Crystal	Symmetry	System	lab value	Functional	Remark	Result
ordered MoS0.5Se1.5	#2	neutral interstitial molybdenum (Mo_i), relative to the pure elements, supercell of 24 atoms	-	rev-vdW-DF2	-	defect formation enthalpy ΔHf 4.95 eV
ZnAuGe2	#31	(100) slab, slab thickness = 8.0 Å	-	revPBE	doubtful: it includes the strain energy of another functional's geometry	E_surf 0.24 J/m2
W2Mo	#139	(001) slab, slab thickness = 18.9 Å	-	optB88-vdW	-	DOS near EF (about ±0.2 eV) 0.822 states/eV per atom
SnSi2	#44	(010) slab, 6.1 Å thick hydrogen-passivated film	-	r2SCAN	doubtful: it includes the strain energy of another functional's geometry	excess energy per unit surface area vs. the bulk and free H2 molecules 0.306 J/m2
ordered Sn0.5Ge0.5SSe	-	two-dimensional (2D) nanosheet	-	HSE06	-	ionisation energy 6.47 eV
ordered In0.5Ga0.5Sb	#31	(100) slab, slab thickness = 4.5 Å	bulk In0.5Ga0.5Sb (alloy, F-43m): band gap 0.43 eV	PBEsol	-	calculated E_gap 1.00 eV
Pd4Se	#114	(001) slab, slab thickness = 11.3 Å	-	PBEsol	-	mean nearest-neighbour (NN) spacing 2.445 Å; distance between the top and bottom atomic planes of the slab 9.763 Å; shortest interatomic distance 2.412 Å
TiVGeSi3	#5	(100) slab, slab thickness = 4.2 Å	-	WC	-	DOS near EF (about ±0.2 eV) 0.599 states/eV per atom
Cs3La3Si2I4	Cc	Hf substituting for La (site 1 of 3), 1 in 6	-	r2SCAN	doubtful	calculated largest energy gap near the Fermi level 0.419 eV
marcasite-type FeSe2	#58	-	formation enthalpy -108.7 kJ/mol, or -0.3755 eV/atom (powder, 298.15 K, assessed thermochemical data)	r2SCAN	-	formation energy -0.30 eV atom⁻¹
ordered Sc0.8In0.2N	#139	-	-	PBE	-	elastic stiffness coefficient c33 325.4 GPa; elastic stiffness coefficient c44 144.2 GPa; Poisson's ratio (Voigt–Reuss–Hill average) 0.214; longitudinal acoustic velocity (polycrystalline average) 8.467 km s⁻¹; S-wave velocity of the polycrystalline material 5.110 km s⁻¹; θD^el 738.5 K
CuPt-ordered InAs0.5Sb0.5	#160	-	-	SevenNet-l3i5 (machine-learned potential)	-	average volume per atom 33.1 Å³/atom
Zn4SnSiO8	I-4	neutral Zn vacancy, 28-atom cell	-	PBE	-	M_tot per cell 2 μB; highest spin moment of any atom 0.255 μB
MnP-type ZrTe	#62	(001) slab, slab thickness = 10.5 Å	-	PBE	-	workfunction 3.77 eV
Sc4Ir7Si6	#229	neutral iridium vacancy (VIr) (6-fold site), relative to the pure elements, supercell of 34 atoms	-	SevenNet-l3i5 (machine-learned potential)	-	defect formation enthalpy ΔHf 2.64 eV
anti-rutile Ti2N	-	-	-	RPBE	-	DOS near EF (about ±0.2 eV) 0.498 states/eV per atom